Calculated properties

Rb4PI [R-3m, No. 166] was studied in r2SCAN, where its energy of formation equals -0.79 eV per atom.

Within HSE06, RbK2NaI4 [P2/m, No. 10] is found to have a bulk modulus of 12 GPa.

Within BEEF-vdW, SbNO [Cc, No. 9] ((001)-plane biaxial strain: -0.5%) is found to have a volume of 20.8 Å³ per atom.

CuGe2P3 [Imm2, No. 44] (lattice parameters set to CuSi2P3 values) was studied in r2SCAN, where its density of states within about 0.2 eV of the Fermi level equals 0.045 states/eV per atom.

TlCdRhCl6 [P312, No. 149] was studied in HISS+SOC, where its calculated band gap equals 3.87 eV.

Within PET-OMAD-S+D3(BJ) (machine-learned potential), ZnSiO3 (zinc metasilicate) [R3c, No. 161] is found to have a volume of 8.3 Å³ per atom. When ZnSiO3 (C2/c) is measured, the volume is 11.05 Å³/atom (diffraction).

Within HSE06, In5GaP4As2 [P1, No. 1] is found to have a volume of 25.6 Å³ per atom.

TiNbCuAl3 [R3m] was studied in SCAN+rVV10, where its density of states within about 0.4 eV of the Fermi level equals 0.600 states/eV per atom.

LiRhAl2 [Fm-3m, No. 225] was studied in PBEsol, where its resistivity at 300 K equals 8.5 μΩ cm.

Within PET-OMat-S (machine-learned potential), GdPt5Al2 [I4/mmm, No. 139] is found to have a shear modulus (Hill average) of 66.23 GPa, a Young's modulus (Hill average) of 175.4 GPa, an elastic constant C11 of 236.5 GPa, an elastic constant C12 of 126.4 GPa, an elastic constant C13 of 136.7 GPa and an elastic constant C33 of 227.2 GPa.

K3TeO3F3 [R3, No. 146] was studied in r2SCAN+D4, where its lowest optical phonon at the zone centre (negative if imaginary) equals 64.50 cm⁻¹, its mean electronic relative permittivity equals 2.340, its long-wavelength refractive index (mean over directions) equals 1.530 and its birefringence (extraordinary less ordinary index) equals -0.015.

Within PBEsol, Fe2SnGe [P4/mmm, No. 123] (remark: doubtful) is found to have a mean Fermi velocity of 1.794 10⁵ m/s.